Simulation summary

delta-dinickel silicide by LAK -> C33 329 GPa, C44 61.9 GPa, C66 91.0 GPa
ruthenium(IV) oxide (P4₂/mnm) by vdW-DF3-opt2 -> cell volume per atom 10 Å³/atom; vs measured: volume 10.45 Å³/atom (diffraction)
FeB-type YNi (Pnma) by vdW-DF2 -> a-axis lattice constant 7.147 Å, b lattice parameter 4.322 Å, c 5.524 Å; vs measured: a = 7.12 Å (single crystal, single-crystal rotation and Weissenberg X-ray photographs, on the paper's own axes)
Ag3PO4 (P-43n) by r²SCAN0 -> calculated minimum vertical gap between the valence and conduction bands 2.97 eV
paraelectric CDP by optB86b-vdW -> formation enthalpy -1.9 eV/atom; vs measured: formation enthalpy -374 kcal/mol (298 K)
L21 Ni₂TiIn by revPBE+D3 -> cell volume per atom 14 Å³/atom
CuSiO₃·H₂O dioptase by revPBE+D3 -> m_spin(Cu) 0.60 Bohr magnetons
GdB6 (Pm-3m) by DFT (r2SCAN) -> m_spin(Gd) 6.95 Bohr magnetons; vs measured: ordered moment 6.9 μB (for Gd, neutron diffraction)
europium(III) tungstate (C2/c) by r²SCAN+D4 -> magnetic moment 0.7 μB per atom
zinc aluminate spinel by PBE0 (remark: the highest of several) -> zone-centre longitudinal optic mode frequency 838 cm-1
antifluorite sodium selenide (Fm3̄m) by hybrid DFT (HSE06) -> a-axis lattice constant 6.806 Å; vs measured: a = 6.81 Å (fluorite, X-ray diffraction)
cubic Hf3N4 (I-43d) by OFR2 -> bulk modulus B0 251 GPa; vs measured: bulk modulus 227 GPa (powder, compression measurements)